Computed values

We ran HSE06 on Ga3B4P7 [I-4m2] (at p = 1.5 GPa) and found that its calculated minimum direct band gap is 1.077 eV.
We ran HSE06 on ordered CdSe0.5Te0.5 [P3m1] and found that its calculated minimum direct band gap is 1.053 eV.
We ran M05 on Al2MgTe4 [R-3m] and found that its calculated minimum direct band gap is 2.398 eV.
We ran r²SCAN+D4 on β-NaFeO2-type magnesium silicon nitride (ε_biax = +0.8% in the (001) plane) and found that its calculated minimum direct band gap is 5.205 eV. Measurements on MgSiN2 (Pna21) find a smallest direct gap of 6.35 eV (film, optical transmittance).